Calculated properties

In experiments on SbF3 (Ama2), the volume is 16.76 Å³/atom (diffraction). Calculations on orthorhombic SbF3 (Ama2, #40) with rVV10 yield a volume of 16 Å^3/atom.